We ran vdW-DF3-opt2 on DyCuS2 (space group P3m1) (remark: 4f moments left out) and found that its magnetization M is 0.00 μB per atom. When lanthanum titanium trioxide (space group R-3c, rhombohedral) is calculated with DFT-PBE, the bulk elastic modulus is 173 GPa. We ran r²SCAN+rVV10 on NbSiB (space group Cmcm, orthorhombic) and found that its ΔE$_{f}$ is -0.51 eV atom⁻¹. We ran DFT-PBE on HfTaFe2Sb2 (space group I-42d) and found that its magnetization M is 0.16 μB per atom. When La$_{3}$Zr$_{2}$SbSe$_{2}$ (space group P4/mmm, tetragonal) is calculated with DFT-PBE, the magnetization M is 0.00 μB per atom. When InTaO$_{3}$ (space group R3, rhombohedral) is calculated with DFT-r2SCAN, the average volume per atom is 14.9 A^3/atom. We ran DFT-r2SCAN on LaHf$_{4}$Zn$_{8}$ (space group P6/mmm, hexagonal) (remark: the magnetic order is undecided) and found that its abs(P(E$_{F}$)) is 16 % and its energetic preference for ferromagnetism over the lowest-lying alternative ordering is 4 meV per magnetic atom. When perovskite potassium trifluorocobaltate(II) (bands: r2scan, kelvin: 600) is calculated with r²SCAN+DMFT on the frontier bands at 600 K, paramagnetic, the E$_{g}$ from paramagnetic frontier-band DMFT is 6.3 eV and the persistent local magnetic moment along one axis in the paramagnetic state (frontier-band DMFT) is 3 μ_B. We ran vdW-DF-cx on ZrTiSe$_{4}$S$_{2}$ (space group Pm, monoclinic) and found that its magnetization M is 0.00 μB per atom. We ran DFT-r2SCAN on Co$_{8}$FeS$_{8}$ (space group Fm-3m, cubic) (remark: the magnetic order is undecided) and found that its magnetization M is 0.06 μB per atom. When PdPtCu (space group R3m, rhombohedral) is calculated with DFT-r2SCAN, the average volume per atom is 14.1 A^3/atom. When YMgGe (space group P-62m, hexagonal) is calculated with DFT-r2SCAN, the crystallographic density D$_{x}$ is 4.66 g cm⁻³, the cohesive energy of the solid is 3.91 eV atom⁻¹ and the total DOS at the Fermi energy is 0.30 per eV per atom. We ran DFT-r2SCAN on TaNbN$_{2}$ (space group Imm2, orthorhombic) and found that its crystallographic density D$_{x}$ is 11.58 g cm⁻³, its ΔE vs. competing phases is 33 meV per atom and its cohesive energy of the solid is 7.30 eV atom⁻¹. When Lu4Ni3 (space group I-43d) is calculated with DFT-r2SCAN, the magnetization M is 0.00 μB per atom. We ran DFT-r2SCAN on NiMoN$_{2}$ (space group P6$_{3}$/mmc, hexagonal) and found that its average volume per atom is 9.4 A^3/atom. We ran PET-OMATPES, in a cluster expansion on structures that the potential relaxed and DFT didn't on Ca2MnOsO6 (space group P21/c) (pair: Mn Os) and found that its energy of ordering from the cluster expansion of a machine-learned force field is 0.0 meV per atom. When CsRb$_{2}$Bi (space group F-43m, cubic) is calculated with DFT-HSE06, the calculated bandgap energy is 0.57 eV. When double perovskite Sr$_{2}$InTaO$_{6}$ is calculated with DD-r²SCANH with spin-orbit coupling, the calculated bandgap energy is 6.92 eV. When it is measured, the band gap is 3.84 eV (powder, diffuse reflectance). When MgRh$_{6}$As$_{4}$ (space group P-6m2, hexagonal) is calculated with DFT-PBE, the magnetization M is 0.00 μB per atom. We ran DFT-PBE on La$_{2}$Co$_{3}$ (space group P-3m1, trigonal) and found that its average volume per atom is 23.4 A^3/atom. As measured, La2Co3 (Cmce) has a volume of 19.59 Å³/atom (diffraction). When TcGaGe (space group I4mm) is calculated with DFT-r2SCAN, the average volume per atom is 14.3 A^3/atom. When β-niobium subnitride (space group P-31m, trigonal) is calculated with r²SCAN+rVV10, the magnetization M is 0.00 μB per atom. When InTcO$_{4}$ (space group I4$_{1}$/a, tetragonal) is calculated with DFT-r2SCAN, the ΔE$_{f}$ is -1.40 eV atom⁻¹. When Mn$_{2}$Co$_{4}$GeSi (space group R-3m, rhombohedral) is calculated with DFT-r2SCAN, the crystallographic density D$_{x}$ is 8.29 g cm⁻³, the ΔE vs. competing phases is 2 meV per atom, the cohesive energy of the solid is 4.62 eV atom⁻¹ and the total DOS at the Fermi energy is 0.28 per eV per atom. When ceria (cerium(IV) oxide) (space group Fm-3m, cubic) is calculated with DFT-PBE, the crystallographic density D$_{x}$ is 7.01 g cm⁻³ and the cohesive energy of the solid is 6.97 eV atom⁻¹. Measurements on it find a density of 7.3 g/cm³ (cubic). We ran r²SCAN+rVV10 on WBPS$_{2}$ (space group P-3m1, trigonal) and found that its average volume per atom is 15.8 A^3/atom. When BaAlSiH (space group P3m1, trigonal) is calculated with r²SCANh, the magnetization M is 0.00 μB per atom. We ran DFT-r2SCAN on Na$_{5}$CoO$_{4}$F$_{2}$ (space group C2/c, monoclinic) and found that its ΔE$_{f}$ is -1.88 eV atom⁻¹. We ran r²SCAN+U on dicobalt silicate (space group Pnma, orthorhombic) and found that its largest site-resolved magnetic moment is 2.62 μ_B, its spontaneous magnetization is 0.00 T and its energetic preference for ferromagnetism over the lowest-lying alternative ordering is -11 meV per magnetic atom. Measurements on it find an ordered moment of 3.9 μB (for Co, 4.2 K, Co1 (4a) site, neutron diffraction). We ran DFT-r2SCAN on Hg$_{2}$Co$_{3}$O$_{7}$ (space group Cm, monoclinic) and found that its largest site-resolved magnetic moment is 0.26 μ_B, its spontaneous magnetization is 0.06 T, its abs(P(E$_{F}$)) is 100 % and its energetic preference for ferromagnetism over the lowest-lying alternative ordering is 12 meV per magnetic atom. We ran DFT-HSE06 on K$_{2}$PdAs$_{2}$ (space group Cmcm, orthorhombic) and found that its calculated bandgap energy is 1.56 eV. When caesium tetrachloromercurate (space group Ama2, orthorhombic) is calculated with r²SCAN+rVV10, the ΔE vs. competing phases is 40 meV per atom.